Simulation summary

ZnMgO2 (space group R-3m) by r2SCAN => calculated lowest direct bandgap 3.72 eV; vs measured: ZnMgO2 (alloy, P63mc): band gap = 4.5 eV (film)
IrSr3O6 (space group P-31c) by r2SCAN => V/N 16 Å3/atom